Computed values

triclinic C8H12S4 (space group P-1), at 1 GPa by r2SCAN+D3(BJ) -> m_h* (harmonic average over directions) 2.045 mₑ
Fe7Cu (space group Fm-3m) by r2SCAN (remark: doubtful: the average over energy may be far from the value at the Fermi level itself, and can even change the other way) -> density of states within about 0.2 eV of the Fermi energy 0.839 states/eV per atom
Na3SbTe4 (space group Cmmm) by PBEsol -> density of states within about 0.2 eV of the Fermi energy 0.299 states/eV per atom
hexagonal HfNi7 (space group P-6m2) by r2SCAN (remark: doubtful) -> elastic tensor component C44 56.32 GPa, ν_H 0.358, longitudinal wave velocity of the polycrystalline aggregate 5.190 km s⁻¹, v_t (polycrystal) 2.440 km s⁻¹, Debye temperature Θ_D from the average sound velocity 361.1 K
orthorhombic Mn4Fe3Ni (space group Fmmm) by PBEsol -> volume per atom 11 Å3/atom
cubic Cs2RbSbF6 (space group Fm-3m) by PBEsol -> median ħω of optical transitions 10.78 eV
trigonal VHf3S4Te4 (space group P3m1), +1.2% shear strain between [11-20] and [0001] by r2SCAN+rVV10 (remark: doubtful: the cells may differ in a second way, such as a distortion that only some of them made, so their differences needn't come from the stated change) -> density of states within about 0.4 eV of the Fermi energy 0.309 states/eV per atom, spin polarisation in the vicinity of the Fermi level 34.64 %, largest atomic spin magnetic moment 1.623 μ_B, energy difference ΔE with respect to the unstrained lattice -0.926 meV atom⁻¹
monoclinic PNO2F6 (space group C2/m), at 0.5 GPa by DD-PBE0 -> theoretical bandgap 9.8 eV
orthorhombic B5PAs2Sb2 (space group Imm2) by PBEsol -> theoretical bandgap 0.3 eV
M'-LuTaO4 (space group P2/c), -1.5% biaxial strain in the (010) plane by r2SCAN -> first-shell O bond distance (max.) 1.973 Å, out-of-plane strain normal to (010) 1.707 %
monoclinic ordered ScTa0.5Nb0.5O4 (space group P2), on the lattice of Lu2TaNbO8 by SCAN -> theoretical min. direct gap 3.822 eV
cubic NbMo4Co (space group F-43m) by PBEsol (remark: not the ground state) -> mean distance to the closest neighbouring atom 2.708 Å, a-axis lattice constant 7.249 Å, average Mo-site bond length (6 nearest neighbors) 2.563 Å
monoclinic C4H7BrINTe2 (space group Cc), at 9 GPa by PBEsol -> electron effective mass 0.85 mₑ
cubic CaO (space group Pm-3m) by AM05 -> volume per atom 12 Å3/atom; vs measured: CaO (Fm-3m): volume 13.92 Å³/atom (300 K, diffraction)
GdI3, two-dimensional (2D) nanosheet by EV93 -> m_h* (harmonic average over directions) 0.507 mₑ, largest atomic spin magnetic moment 6.761 μ_B
Bi3Se4 (space group R-3m) by r2SCAN+D3(BJ) -> a-axis lattice constant 4.321 Å, unit-cell edge length c 37.76 Å, crystal density 7.692 g/cc, mean distance to the closest neighbouring atom 2.903 Å, shortest center-to-vertex distance in the Se coordination polyhedron 2.850 Å, first-shell Se bond distance (max.) 3.170 Å; vs measured: a = 4.22, c = 40.4 Å (diffraction)
CaBiPO6 (space group P312) by PBEsol -> elastic tensor component C33 123.0 GPa, elastic tensor component C44 42.98 GPa, ν_H 0.292, longitudinal wave velocity of the polycrystalline aggregate 5.698 km s⁻¹, v_t (polycrystal) 3.086 km s⁻¹, Debye temperature Θ_D from the average sound velocity 443.3 K
tetragonal Ba5LiZn4 (space group P4/mmm) by GAM -> volume per atom 39 Å3/atom
orthorhombic Mg2CdS2Te (space group Cmc21), +1.5% biaxial strain in the (001) plane by r2SCANh -> theoretical bandgap 3.1 eV
cubic BaYPt4 (space group F-43m) by PBEsol -> E_f -0.9 eV per atom
orthorhombic LiAgScAlSe4 (space group Aem2) by PET-MAD-S 1.6 (machine-learned potential) -> bulk elastic modulus 40 GPa
orthorhombic Ni4Cu3Ag2 (space group Imm2) by PET-OMat-S (machine-learned potential) -> volume per atom 13 Å3/atom
tetragonal NbNiCo2 (space group P4/mmm) by PBEsol -> net magnetization 0.2 μB per atom
tetragonal Hf2MoCd (space group P4/mmm), on the lattice of Hf2MoIn by LDA -> theoretical bandgap 0.0 eV